Simulation summary

ordered Zn$_{0.4}$Cd$_{0.6}$S$_{0.6}$Te$_{0.4}$ (C2) | DFT-PBEsol | ΔH$_f$: -0.6 eV per atom
Cl$_3$RbV (P6$_3$/mmc) | DFT-r2SCAN (remark: not the ground state; doubtful: the run may have ended in a false, metastable or unconverged electronic or spin state) | maximum phonon frequency at Γ (simulation cell): 307.0 cm⁻¹ | maximum site-projected spin moment: 1.964 μ_B [measured: ordered moment 2.31 μB (for V, extrapolated to 0 K, by neutron scattering)]
Ag$_2$BGaSe$_4$ (I$\bar{4}$) | DFT (LDA) | ΔH$_f$: -0.2 eV per atom
BeGe$_2$MgP$_4$ (I$\bar{4}$) | DFT-PBEsol (remark: doubtful) | average ε$_∞$: 10.70 | orientationally averaged refractive index in the long-wavelength limit: 3.271
Ga$_2$Se$_2$SrTe$_2$ (Cccm) | HISS | calculated band gap: 2.2 eV
MoNiPtW (Pmmm) | PET-OMat-S (machine-learned potential) | cell volume per atom: 14 Å³/atom
HfSn$_2$Te$_6$ (P$\bar{3}$m1), -1% biaxial strain in the (0001) plane | r2SCAN+D3(BJ) | density of states within about 0.2 eV of the Fermi energy: 0.251 states/eV per atom | strain-induced change in total energy: 1.708 meV/atom | average in-plane stress (tensile positive): -0.925 GPa
ordered Cd$_{0.75}$Zn$_{0.25}$S$_{0.75}$Te$_{0.25}$ (Pm), -1% biaxial strain in the (010) plane | DFT-HSE06 | lowest zone-centre optic mode frequency (negative when imaginary): 43.12 cm⁻¹